Calculated properties

compound & space group & system & functional & remark & calculated band-gap energy [eV] & lab value \\
\hline
Li2SiTeO6 & R3 & - & PBE0+SOC & - & 6.5 & - \\
ZrS2 & Pmmn & - & HISS & - & 1.3 & ZrS2 (1T octahedral layered, P-3m1): band gap = 1.68 eV \\
Ba2InSbP & P21/m & - & hybrid DFT (HSE06) & - & 0.0 & - \\
La8As4Sb3P & I4/mmm & +3% uniaxial strain along [001] & DFT-PBEsol & - & 0.0 & - \\
WSi8 & I4/mmm & - & HSEsol & - & 0.0 & - \\
LuOI & P4/nmm & on the lattice of NpOI & r2SCAN+SOC & - & 3.4 & - \\
Cs3MnO4 & I-42m & on the lattice of Cs3ReO4 & r2SCAN0 & - & 4.8 & - \\
La3O & P6322 & on the lattice of Y3O & hybrid DFT (HSE06) & - & 0.0 & - \\
V2In2C & P63/mmc & - & DFT (r2SCAN) & - & 0.0 & - \\
Cs3RbK2BiAs & P3m1 & - & sX-LDA & doubtful: the gap is so narrow that the bands may be crossed or inverted & 0.1 & - \\
CH6F6N3As & R-3m & on the lattice of CH6F6N3P & HISS & - & 6.2 & - \\
SrCa3Ir2Ag2N2 & Pmma & - & hybrid DFT (HSE06) & - & 0.0 & - \\
Mg2LaNi & Cmcm & - & BEEF-vdW & - & 0.0 & - \\
C6H5ClN2 & P-1 & - & DFT (LDA) & - & 2.2 & - \\
BaLaTi2N5 & P4/mmm & +1.5% uniaxial strain along [001], other dimensions held & DFT (LDA) & - & 0.0 & - \\
La6P3As2Bi & C2/m & - & DFT (r2SCAN) & - & 0.0 & - \\
KO3Br & P21/m & on the lattice of KO3Cl & DFT-PBEsol & - & 4.1 & - \\
Ta2O5 & C2/m & +3% shear strain between [001] and [010] & hybrid DFT (HSE06) & - & 4.7 & unstrained Ta2O5 (phase not stated): band gap = 4.2 eV (300 K) \\
CdZnGeSe4 & I-4 & -3% biaxial strain in the (001) plane & hybrid DFT (HSE06) & - & 1.9 & - \\
Al4C2SSe & I-4 & - & M06-SX & - & 2.4 & - \\
Ba2ZnSn & Imm2 & - & SCAN+rVV10 & - & 0.0 & - \\
Sc3CoPb3Ge2 & P-62m & on the lattice of Sc3CoGa3Ge2 & DFT (r2SCAN) & - & 0.0 & - \\
V5RhSi2 & P-4m2 & - & SCAN & - & 0.0 & - \\
Ba2In2O5 & Ima2 & -2% uniaxial strain along [010] & TASK & - & 2.2 & Ba2In2O5 (Ima2): optical gap = 2.94 eV (at an unstated temperature, by diffuse reflectance spectroscopy, on a polycrystal) \\